IrCuK₂H₆ in P3̄m1 by HSE06 hybrid DFT => volume 14.2 Å³ per atom
ordered Mo₀.₅W₀.₅Ge₂ in Cmmm by PET-MAD-S 1.6 (machine-learned potential) => lowest zone-centre optic mode frequency (negative when imaginary) 141.6 1/cm
In₂Al₅As₅Bi₂ in R3m by DFT (PBEsol) => G_Hill 27.62 GPa, E_Hill 71.27 GPa, C11 98.06 GPa, C12 39.52 GPa, C13 31.10 GPa, C33 109.5 GPa
Hg₃BeTeS₃ in R3m, uniaxial strain ε = -0.8% along [11̄00] by DFT (PBEsol) (remark: without LO-TO splitting) => top zone-centre optical mode 509 1/cm
Sn₂ZrS₄Se₂ in P3m1, uniaxial strain ε = +1.5% along [112̄0] by DD-RSH-CAM => calculated minimum direct energy gap 2.175 eV
beta-InSe in P6₃/mmc, uniaxial strain ε = -1% along [11̄00] by r2SCAN+D3(BJ) => volume 29.5 Å³ per atom
Sn2WMoTe8 in P3m1 by r2SCAN+SOC (remark: doubtful: it includes the strain energy of another functional's geometry) => heat of formation 0.01 eV per atom
Al₄NAs₃ in Amm2 by GFN1-xTB (tight binding) (remark: doubtful: it relaxed to a cell whose proportions differ from the given one's by over 8%) => volume 18.3 Å³ per atom
Mo₅Ti in P3̄m1 by HSE06 hybrid DFT => volume 15.3 Å³ per atom
monoclinic LuOF by r2SCAN meta-GGA => calculated band gap E_g 5.21 eV
Sc3O in R-3c by r2SCAN meta-GGA => volume 17.8 Å³ per atom
RhBiBr₆ in C2 by HSE06+D3(BJ) => calculated minimum direct energy gap 2.477 eV, hole effective mass (harmonic mean over directions) 1.632 m_0
ZrMoS4 in Pm, +3% biaxial strain in the (001) plane by rVV10 => lowest zone-centre optic mode frequency (negative when imaginary) 98.61 1/cm
Ga4AlPN3Sb in Cm by PET-MAD-S 1.6 (machine-learned potential) => Debye characteristic temperature from elastic data 447.3 K
Tl₂CuAgS₄ in I4̄2m, biaxially strained by +3.6% in the (001) plane by HSE06 hybrid DFT => energy relative to the unstrained structure 10.63 meV/atom, avg. in-plane stress (+ = tension) 1.818 GPa
FeCuBaYO₅ in P4mm, uniaxial strain ε = +1% along [001] by HSE06 hybrid DFT (remark: not the ground state; doubtful: the run may have ended in a false, metastable or unconverged electronic or spin state) => calculated band gap E_g 0.00 eV
B35 FeGe, biaxially strained by -1.5% in the (101̄0) plane by DFT-LDA => net magnetization 0.71 μB/atom [measured: unstrained FeGe (cubic B20, P213): saturation moment per atom = 0.5 μB]
As₂S₅ in Fdd2 by PET-MAD-S 1.6 (machine-learned potential) => bulk modulus 6 GPa
CdCaSrAsSb in Cmc2₁ by MS0 => volume 29.7 Å³ per atom
BiPb₂Ba₄AsSb₂ in Pm by DFT (PBEsol) => volume 39.4 Å³ per atom
spinel Ni₂GeO₄, under 16 GPa pressure by PBEsol+SOC => calculated band gap E_g 0.64 eV
Al₃Ga₂P₃As₂ in Imm2, under 1 GPa pressure by r2SCAN meta-GGA => volume 21.1 Å³ per atom
CdPb₆STe₆ in R3m by HSE06 hybrid DFT => lattice parameter a 4.509 Å, cell parameter along the c axis 77.13 Å, ρ 7.899 g/cm³, avg. NN distance r_NN 3.157 Å, shortest Pb–neighbor distance in the first coordination shell 3.033 Å, longest Pb–neighbour distance in the first coordination sphere 3.254 Å
Al₂FeMn in P4/mmm, biaxially strained by +2% in the (100) plane by DFT (PBEsol) => net magnetization 0.62 μB/atom [measured: unstrained Al2FeMn (alloy, Pm-3m): saturation moment per atom = 0.4725 μB (5 K, vibrating sample magnetometry)]